Calculated properties

According to DFT-PBEsol, intermetallic V3Cr3Au2 (#155) ((1,1) superlattice) (remark: doubtful) has an electronic density of states near the Fermi level (within about 0.4 eV) of 1.327 states/eV per atom and a maximum local spin moment of 0.675 μB.
At the MACE-MPA-0 (machine-learned potential) level, B19 TiAu martensite shows a V/N of 17 Å³/atom. Experiment gives TiAu (Pm-3m) a volume of 17.23 Å³/atom (diffraction).